Calculated properties

[PBE0] NiO (Fm-3m) (remark: of the electrons alone, at long wavelengths): refractive index = 2.25, birefringence = 0.000 [measured: refractive index = 2.37 (at 671 nm), size of the birefringence = 0.003 (at 590 nm, thin layer, single antiferromagnetic domain below Néel temperature, optic axis [111], approximate)]
[r²SCANh] alpha-SnSe (Pnma) (remark: of the electrons alone, at long wavelengths): refractive index = 3.46, birefringence = 0.200 [measured: refractive index = 3.8 (at 589 nm)]
[r²SCAN] rock-salt MgS (Fm-3m), on the r2SCAN+rVV10 structure (remark: of the electrons alone, at long wavelengths): refractive index = 2.21, birefringence = 0.000 [measured: refractive index = 2.268 (at 589 nm, 298 K)]
[r²SCAN] malayaite (SnCaSiO5) (remark: of the electrons alone, at long wavelengths): refractive index = 1.79, birefringence = 0.0477 [measured: refractive index = 1.784 (malayaite, at 589 nm, single value given for biaxial mineral)]
[HSE] Al2MgO4 spinel (Fd-3m) (remark: of the electrons alone, at long wavelengths): refractive index = 1.69, birefringence = 0.000 [measured: refractive index = 1.72 (cubic spinel, ceramic)]
[r²SCAN with independent particles and HSE06's gap, at long wavelengths] ceria (CeO2) (Fm-3m), r2SCAN-optimized structure: refractive index = 2.39, birefringence = 0.000 [measured: refractive index = 2.18 (at 550 nm)]
[revPBE] NaCl (remark: of the electrons alone, at long wavelengths): refractive index = 1.54, birefringence = 0.000 [measured: refractive index = 1.49 (infrared)]
[HSE] Ba2GdNbO6 (I4/m) (remark: of the electrons alone, at long wavelengths): refractive index = 2.06, birefringence = 0.0171
[r²SCAN] CdIn2S4 (Fd-3m) (remark: of the electrons alone, at long wavelengths): refractive index = 2.52, birefringence = 0.000 [measured: refractive index = 2.55]
[HSE] MgFe2O4 (Imma), on the r2SCAN+D3 structure (remark: D3 may have made this false; on the structure from r²SCAN+D3, of the electrons alone, at long wavelengths): refractive index = 2.17, birefringence = 0.0745 [measured: MgFe2O4 (magnesioferrite, Fd-3m): refractive index = 2.43 (at 671 nm, natural mineral, lithium light)]
[r²SCAN] cubic SnMg2, crystal structure from r2SCAN with D4 dispersion (remark: of the electrons alone, at long wavelengths): refractive index = 3.87, birefringence = 0.000 [measured: refractive index = 4.2 (at 550 nm, approximate value)]
[PBE0] CuSr2O2Cl2 (I4/mmm) (remark: of the electrons alone, at long wavelengths): refractive index = 1.92, birefringence = 0.139
[revPBE] FeDyO3 (Pnma) (remark: of the electrons alone, at long wavelengths): refractive index = 3.20, birefringence = 0.170 [measured: size of the birefringence = 0.034 (orthorhombic perovskite, at 633 nm)]
[r²SCAN] monoclinic GaTe (C2/m), on the r2SCAN+rVV10 structure (remark: of the electrons alone, at long wavelengths): refractive index = 2.94, birefringence = 0.359
[revPBE] cubic spinel Ga2ZnO4 (remark: of the electrons alone, at long wavelengths): refractive index = 2.08, birefringence = 0.000 [measured: refractive index = 1.936 (spinel, single crystal, at 800 nm, ellipsometry)]
[B3LYP] phenacite (Be2SiO4) (remark: of the electrons alone, at long wavelengths): refractive index = 1.64, birefringence = 0.0156 [measured: refractive index = 1.654 (phenacite, at 589 nm, single listed index), size of the birefringence = 0.016 (phenakite, single crystal, at 589 nm)]
[HSE06+D3] rock-salt SrSe (Fm-3m) (remark: of the electrons alone, at long wavelengths): refractive index = 2.18, birefringence = 0.000 [measured: refractive index = 2.22 (at 589 nm)]
[GGA-PBEsol] Al2BeO4 (Pnma) (remark: of the electrons alone, at long wavelengths): refractive index = 1.79, birefringence = 0.00860 [measured: refractive index = 1.745 (chrysoberyl, at 589 nm), size of the birefringence = 0.009 (chrysoberyl, single crystal, at 589 nm)]
[GGA-PBE] CsCl-type CsBr (remark: of the electrons alone, at long wavelengths): refractive index = 1.71, birefringence = 0.000 [measured: refractive index = 1.66 (typical value)]
[r²SCANh] Mo10Ag6O33 (P-1) (remark: of the electrons alone, at long wavelengths): refractive index = 2.13, birefringence = 0.151
[r²SCAN with independent particles and r²SCAN's gap, at long wavelengths] hexagonal LiIO3, r2SCAN-optimized structure: refractive index = 2.00, birefringence = 0.235 [measured: refractive index = 1.883 (hexagonal, at 633 nm), size of the birefringence = 0.1406 (α, single crystal, at 1060 nm)]
[revPBE+D3] SmScO3 (Pnma) (remark: of the electrons alone, at long wavelengths): refractive index = 2.19, birefringence = 0.0621 [measured: SmScO3 (Pnma): refractive index = 2.07 (film, ellipsometry at 400 nm)]
[HSEsol] dolomite CaMgC2O6 (remark: of the electrons alone, at long wavelengths): refractive index = 1.62, birefringence = 0.164 [measured: refractive index = 1.622 (dolomite, single crystal, at 589 nm, mean of principal indices), size of the birefringence = 0.185 (dolomite, at 589 nm)]
[LDA] CdCl2-type NiCl2 (R-3m) (remark: of the electrons alone, at long wavelengths): refractive index = 2.77, birefringence = 0.320